## CdPbTe$_2$ in P-4m2
PET-MAD-S 1.6 (machine-learned potential) results
volume: 41.1 Å³ per atom

## TiNb2TaO8 in Pm, +1.2% biaxial strain in the (010) plane
SevenNet-0 (machine-learned potential) results
volume: 12.0 Å³ per atom

## TiO2 in P42/nmc
PBE results
volume: 10.2 Å³ per atom
lab value: TiO2 (P42/mnm): volume 10.39 Å³/atom (diffraction)

## PdPtSn2 in Pmn21
revPBE results
volume: 20.6 Å³ per atom

## Zn$_2$CaAs$_2$ in P-3m1
PET-OMAD-S (machine-learned potential) results
volume: 20.4 Å³ per atom
lab value: volume 21.03 Å³/atom (diffraction)

## V$_3$WO$_8$ in Cmmm
PBEsol results
volume: 10.1 Å³ per atom

## CsCl-type HgLa in Pm-3m
r2SCAN results
volume: 29.7 Å³ per atom
lab value: volume 28.85 Å³/atom (diffraction)

## BaB$_2$ZrO$_6$ in R-3, biaxially strained by -2% in the (0001) plane
PBEsol results
volume: 12.9 Å³ per atom
lab value: unstrained BaB2ZrO6 (R3c): volume 13.07 Å³/atom (diffraction)

## Li2FeO3 in Cmc21, -1% biaxial strain in the (100) plane
PET-OMat-S (machine-learned potential) results
volume: 11.0 Å³ per atom

## HfRh3 in Pm-3m
PBEsol results
volume: 14.7 Å³ per atom
lab value: volume 14.96 Å³/atom (diffraction)

## GaAgSr$_2$O$_4$ in P4/mmm
PET-OMAD-S (machine-learned potential) results
volume: 15.0 Å³ per atom

## HfGe$_2$SiO$_8$ in Cmm2
PET-OMAD-S (machine-learned potential) results
volume: 9.8 Å³ per atom

## rock-salt ScN in Fm-3m
CHGNet 0.3.0 (machine-learned potential) results
volume: 11.6 Å³ per atom
lab value: volume 10.94 Å³/atom (diffraction)

## TaSbSe$_5$ in I4mm
MACE-MPA-0 (machine-learned potential) results
volume: 47.4 Å³ per atom

## TiWO$_4$ in I-4m2, biaxially strained by +1.5% in the (001) plane
r2SCAN results
volume: 11.3 Å³ per atom

## AlAuK$_2$I$_6$ in P4/mmm
PET-OMAD-S (machine-learned potential) results
volume: 36.6 Å³ per atom